DFT results

Task: estimate the r²SCAN result for Sc2CuAgSe4 (Cm) (at 3 GPa).
Answer: volume 21.2 Å³ per atom

Task: estimate the GGA-PBEsol result for AlAs3Ga2InSb (#38).
Answer: volume 25.5 Å³ per atom

Q: What does revPBE0 give for MgHg3Te4 (Amm2)?
A: The volume is 35.6 Å³ per atom.

Q: What does HISS+SOC give for AlGa<sub>3</sub>O<sub>4</sub>F<sub>4</sub> (#187)?
A: The volume is 11.2 Å³ per atom.

Task: estimate the r²SCAN result for CuAlSe<sub>2</sub> (#84).
Answer: volume 26.4 Å³ per atom
As measured, CuAlSe2 (I-42d) has a volume of 21.54 Å³/atom (diffraction).

Task: estimate the HSE12s result for MoW<sub>5</sub>Co<sub>2</sub> (#115) (remark: doubtful).
Answer: volume 15.1 Å³ per atom

Task: estimate the r2SCAN+SOC result for BaZn3Al4 (P4/mmm).
Answer: volume 20.2 Å³ per atom

Q: What does GGA-PBEsol give for Zn<sub>3</sub>SeTe<sub>2</sub> (#186)?
A: The volume is 26.0 Å³ per atom.

Task: estimate the GGA-PBEsol result for Ti<sub>2</sub>Ag<sub>2</sub>InGa (#187).
Answer: volume 17.1 Å³ per atom

Q: What does r²SCAN give for ScCoC2 (Amm2)?
A: The volume is 10.4 Å³ per atom.

Q: What does OFR2 give for PdNiAuIn (Pmmm)?
A: The volume is 15.3 Å³ per atom.

Q: What does HSE give for NaLi<sub>2</sub>BrI<sub>2</sub> (#139)?
A: The volume is 27.0 Å³ per atom.

Q: What does vdW-DF give for ScW5 (Cmmm)?
A: The volume is 17.1 Å³ per atom.

Task: estimate the r2SCAN+SOC result for SrCuO<sub>2</sub> (#63) (P = 5 GPa).
Answer: volume 13.6 Å³ per atom

Task: estimate the vdW-DF-cx result for AlB4N3P2 (Imm2).
Answer: volume 9.4 Å³ per atom

Q: What does HSE give for In<sub>2</sub>Ga<sub>3</sub>As<sub>4</sub>Sb (#8)?
A: The volume is 26.2 Å³ per atom.

Q: What does PET-OMat-S (machine-learned potential) give for Mn<sub>4</sub>Ru<sub>2</sub>AlGa<sub>5</sub> (#107) (remark: not the ground state; doubtful: it relaxed to a cell whose proportions differ from the given one's by over 8%)?
A: The volume is 13.7 Å³ per atom.

Task: estimate the optB88-vdW result for CsNaPH (#156).
Answer: volume 27.0 Å³ per atom

Task: estimate the HSE result for Ta3WCo2 (Fmm2) (+1.5% biaxial strain in the (001) plane).
Answer: volume 15.1 Å³ per atom

Task: estimate the r2SCAN-L result for Zr2TiAu (P4/mmm) (-1.6% biaxial strain in the (100) plane).
Answer: volume 19.8 Å³ per atom

Task: estimate the LDA result for MgZn<sub>2</sub>O<sub>3</sub> (#119) ((001) plane strained biaxially by +2%).
Answer: volume 11.5 Å³ per atom

Task: estimate the r2SCAN+D4 result for Na2LaTlI6 (R3).
Answer: volume 42.6 Å³ per atom

Task: estimate the Stillinger-Weber (force field) result for CdHg5S2Se4 (P1).
Answer: volume 27.0 Å³ per atom

Q: What does PET-MAD-S 1.6 (machine-learned potential) give for Ga4BSb5 (I-4)?
A: The volume is 26.3 Å³ per atom.